Computed values

Nb3V2CN4 (R-3m) was studied in PET-OMat-S (machine-learned potential), where its Voigt–Reuss–Hill shear modulus equals 94.96 GPa, its Young's modulus E in the Hill approximation equals 255.5 GPa, its elastic stiffness c11 equals 398.8 GPa, its elastic stiffness c12 equals 176.6 GPa, its elastic stiffness c13 equals 235.6 GPa and its elastic stiffness c33 equals 386.5 GPa.
Fe5Co2Pt2Pd (P4/mmm) was studied in PET-OMat-S (machine-learned potential), where its Voigt–Reuss–Hill shear modulus equals 78.25 GPa, its Young's modulus E in the Hill approximation equals 205.1 GPa, its elastic stiffness c11 equals 276.2 GPa, its elastic stiffness c12 equals 103.5 GPa, its elastic stiffness c13 equals 152.6 GPa and its elastic stiffness c33 equals 254.8 GPa.
cubic nickel monoaluminide (NiAl) (Pm-3m, no. 221) (in the unit cell of PdAl) was studied in PET-OMat-S (machine-learned potential), where its Voigt–Reuss–Hill shear modulus equals 36.53 GPa, its Young's modulus E in the Hill approximation equals 91.30 GPa, its elastic stiffness c11 equals 84.53 GPa, its elastic stiffness c12 equals 48.95 GPa, its elastic stiffness c44 equals 58.88 GPa and its Poisson's ratio (Hill) equals 0.250. In experiments on unstrained NiAl (Pm-3m), the shear modulus is 71.5 GPa (polycrystal, 295 K) and the C44 is 112.1 GPa (single crystal). In experiments on unstrained NiAl (Pm-3m), the Young's modulus is 183.1 GPa (ultrasonic pulse-echo), the C11 is 204.6 GPa (single crystal), the C12 is 135.4 GPa (single crystal) and the Poisson's ratio is 0.307.
Within MACE-MPA-0 (machine-learned potential), rhombohedral YSc$_{2}$Ga$_{2}$N$_{5}$ (R3m, no. 160) is found to have a Voigt–Reuss–Hill shear modulus of 81.23 GPa, a Young's modulus E in the Hill approximation of 211.8 GPa, an elastic stiffness c11 of 325.3 GPa, an elastic stiffness c12 of 129.7 GPa, an elastic stiffness c13 of 88.10 GPa and an elastic stiffness c33 of 353.0 GPa.
cubic lead titanate (starting symmetry: Pmmm) was studied in GGA-PBE, where its Voigt–Reuss–Hill shear modulus equals 91.02 GPa, its Young's modulus E in the Hill approximation equals 232.2 GPa, its relative energy vs. the P4mm polymorph equals 41.22 meV per atom, its Poisson's ratio (Hill) equals 0.276 and its longitudinal wave speed c$_{L}$ in a polycrystal equals 6.041 km/s. Measurements on PbTiO3 (P4mm) find a Young's modulus of 81 GPa (298 K). Measurements on PbTiO3 (phase not stated) find a Poisson's ratio of 0.2 (approximate, ceramic with PbTiO3 main phase).
tetragonal ordered HfTa$_{0.5}$Nb$_{0.5}$C$_{2}$ (I4/mmm, no. 139) was studied in PET-OMAD-S (machine-learned potential), where its Voigt–Reuss–Hill shear modulus equals 164.2 GPa, its Young's modulus E in the Hill approximation equals 407.0 GPa, its frequency of the highest optical mode at Γ in the computed cell equals 663.4 1/cm and its ΔE vs. P4/mmm order equals 3.241 meV per atom.
monoclinic Pd$_{3}$CoB$_{4}$ (Pm, no. 6) was studied in PET-OMat-S (machine-learned potential), where its Voigt–Reuss–Hill shear modulus equals 56.52 GPa, its Young's modulus E in the Hill approximation equals 155.4 GPa, its Poisson's ratio (Hill) equals 0.375, its longitudinal wave speed c$_{L}$ in a polycrystal equals 5.677 km/s, its S-wave velocity of the polycrystalline material equals 2.541 km/s and its Debye temperature from elastic wave velocities equals 396.2 K.
Within PET-MAD-S 1.6 (machine-learned potential), tetragonal MgCu$_{4}$S$_{5}$ (I-4, no. 82) is found to have a Voigt–Reuss–Hill shear modulus of 16.85 GPa, a Young's modulus E in the Hill approximation of 47.37 GPa, an elastic stiffness c11 of 101.5 GPa, an elastic stiffness c12 of 70.64 GPa, an elastic stiffness c13 of 76.71 GPa and an elastic stiffness c33 of 98.23 GPa.
Within PET-MAD-S 1.6 (machine-learned potential), monoclinic Ti$_{2}$VMoN$_{4}$ (Cm, no. 8) is found to have a Voigt–Reuss–Hill shear modulus of 142.6 GPa, a Young's modulus E in the Hill approximation of 366.5 GPa, a Poisson's ratio (Hill) of 0.285, a longitudinal wave speed c$_{L}$ in a polycrystal of 8.506 km/s, a S-wave velocity of the polycrystalline material of 4.662 km/s and a Debye temperature from elastic wave velocities of 732.0 K.
rhombohedral Ta$_{2}$RuNiSi$_{2}$ (R-3m, no. 166) was studied in PET-OMat-S (machine-learned potential), where its Voigt–Reuss–Hill shear modulus equals 50.47 GPa, its Young's modulus E in the Hill approximation equals 137.0 GPa, its elastic stiffness c11 equals 202.4 GPa, its elastic stiffness c12 equals 125.5 GPa, its elastic stiffness c13 equals 129.2 GPa and its elastic stiffness c33 equals 284.8 GPa.
Within MACE-MPA-0 (machine-learned potential), wurtzite aluminum nitride is found to have a Voigt–Reuss–Hill shear modulus of 107.5 GPa, a Young's modulus E in the Hill approximation of 267.8 GPa, an elastic stiffness c11 of 360.7 GPa, an elastic stiffness c12 of 133.0 GPa, an elastic stiffness c13 of 90.22 GPa and an elastic stiffness c33 of 262.5 GPa. When AlN (P63mc) is measured, the shear modulus is 126 GPa (ceramic, hot-pressed), the Young's modulus is 310 GPa (ceramic, 99.8% pure), the C11 is 411 GPa (wurtzite, single crystal, Brillouin scattering), the C12 is 149 GPa, the C13 is 98.9 GPa (single crystal, ultrasonic pulse-echo) and the C33 is 389 GPa.
trigonal sulfur (S) (P3$_{2}$21, no. 154) was studied in LDA (remark: doubtful: it relaxed to a cell whose proportions differ from the given one's by over 8%), where its Voigt–Reuss–Hill shear modulus equals 13.74 GPa, its Young's modulus E in the Hill approximation equals 34.95 GPa, its elastic stiffness c11 equals 24.18 GPa, its elastic stiffness c12 equals 10.17 GPa and its elastic stiffness c13 equals 25.00 GPa. In the lab, S (Fddd) shows a Young's modulus of 19.5 GPa. In the lab, S (amorphous, glassy) shows a shear modulus of 2.1 GPa (273 K).
Within PET-OMat-S (machine-learned potential), hexagonal IrNiSi (P6$_{3}$/mmc, no. 194) is found to have a Voigt–Reuss–Hill shear modulus of 85.28 GPa, a Young's modulus E in the Hill approximation of 229.5 GPa, an elastic stiffness c11 of 364.2 GPa, an elastic stiffness c12 of 244.8 GPa, an elastic stiffness c13 of 157.1 GPa and an elastic stiffness c33 of 388.2 GPa.
Within PET-MAD-S 1.6 (machine-learned potential), trigonal Al$_{5}$GaP$_{6}$ (P31m, no. 157) (in the unit cell of Al$_{5}$GaAs$_{6}$) is found to have a Voigt–Reuss–Hill shear modulus of 44.45 GPa, a Young's modulus E in the Hill approximation of 104.1 GPa, an elastic stiffness c11 of 118.3 GPa, an elastic stiffness c12 of 27.82 GPa, an elastic stiffness c13 of 13.25 GPa and an elastic stiffness c33 of 129.3 GPa.
zinc-blende zirconium carbide (F-43m, no. 216) was studied in r2SCAN+rVV10, where its Voigt–Reuss–Hill shear modulus equals 39.92 GPa, its Young's modulus E in the Hill approximation equals 110.2 GPa and its energy relative to the rock-salt phase equals 643.5 meV per atom. Experiment gives ZrC (cubic, Fm-3m) a shear modulus of 170 GPa (polycrystal, 293 K) and a Young's modulus of 414 GPa.
rhombohedral Bi$_{2}$RuFeO$_{6}$ (R3, no. 146) was studied in SevenNet-0 (machine-learned potential), where its Voigt–Reuss–Hill shear modulus equals 27.08 GPa, its Young's modulus E in the Hill approximation equals 73.41 GPa, its elastic stiffness c11 equals 142.7 GPa, its elastic stiffness c12 equals 97.42 GPa, its elastic stiffness c13 equals 57.82 GPa and its elastic stiffness c33 equals 92.66 GPa.